Calculated properties

WC run on K2TaCl6 (potassium tantalum chloride) (space group Fm-3m) finished: mean density of states in a window of roughly ±0.2 eV centred on E_F = 0.771 states/eV per atom
DFT (PBEsol) run on TiVO4 (titanium vanadium oxide) (space group Cmmm) finished: mean density of states in a window of roughly ±0.2 eV centred on E_F = 0.461 states/eV per atom, spin polarization near the Fermi level = 97.40 %, maximum local spin moment = 0.735 Bohr magnetons
r2SCAN meta-GGA run on Mn2AgAl intermetallic (space group P4/mmm), ferromagnetic (110) planes stacked antiferromagnetically (remark: doubtful: it includes the strain energy of another functional's geometry) finished: energy relative to the FM-initialized state = 60.99 meV per Mn atom
PET-OMat-S (machine-learned potential) run on TiCo intermetallic (space group Pm-3m), biaxial ε_∥ = +0.75%, (001) plane finished: lowest ω_opt(Γ) (< 0 if imaginary) = 214.3 cm-1
MACE-MPA-0 (machine-learned potential) run on Mg3ZnS2Se2 (space group P3m1) finished: volume = 24 A^3/atom
PET-OMat-S (machine-learned potential) run on Cd3Mg3S5Se (space group P3m1) finished: volume = 25 A^3/atom
mBJ run on Lu2O3 (lutetium oxide) (space group R-3c) finished: calculated energy band gap = 6.9 eV; vs experiment: Lu2O3 (Ia-3): band gap = 5.79 eV (optical spectra)
DFT (PBE) run on m-Ni4B3, biaxial ε_∥ = +2%, (100) plane finished: mean density of states in a window of roughly ±0.4 eV centred on E_F = 0.446 states/eV per atom, energy difference ΔE with respect to the unstrained lattice = 6.447 meV/atom, mean in-plane stress (negative in compression) = 5.996 GPa
DFT (PBEsol) run on CsHClF (space group Ima2) finished: formation energy from the elements = -1.9 eV atom⁻¹
DFT-LDA run on InAlN2 (indium aluminum nitride) (space group P3m1), biaxial ε_∥ = +2%, (0001) plane finished: lowest ω_opt(Γ) (< 0 if imaginary) = 151.1 cm-1
r2SCAN meta-GGA run on FeB-type HfSi (space group Pnma) finished: longest Hf–neighbour distance in the first coordination sphere = 2.875 angstrom
MACE-MPA-0 (machine-learned potential) run on NbCu intermetallic (space group P-6m2) finished: lowest ω_opt(Γ) (< 0 if imaginary) = 75.63 cm-1
r2SCAN meta-GGA run on K2GaBO4 (space group F-43m), pressure: 2.5 GPa finished: a = 7.498 angstrom, ρ = 3.509 g/cc, average nearest-neighbor distance = 1.915 angstrom, smallest first-neighbour distance of oxygen = 1.462 angstrom, longest O–neighbour distance in the first coordination sphere = 1.462 angstrom, dilatation ΔV/V = -1.930 %
DFT-LDA run on alpha-MnTe (space group P63/mmc), -1% biaxial strain in the (0001) plane finished: ⟨v_F⟩ = 3.025 10⁵ m/s, maximum local spin moment = 4.041 Bohr magnetons; vs experiment: unstrained MnTe (NiAs type, P63/mmc): ordered moment = 5 μB (for Mn)
PET-OMAD-S+D3(BJ) (machine-learned potential) run on BaTiO3 (barium titanium oxide) (space group C222_1), biaxial ε_∥ = +2.4%, (001) plane finished: volume = 13 A^3/atom; vs experiment: unstrained BaTiO3 (R3m): volume = 12.83 Å³/atom (diffraction)
DFT (PBEsol) run on Li2Mn3GaO8 (lithium manganese gallium oxide) (space group R-3m) finished: calculated energy band gap = 0.0 eV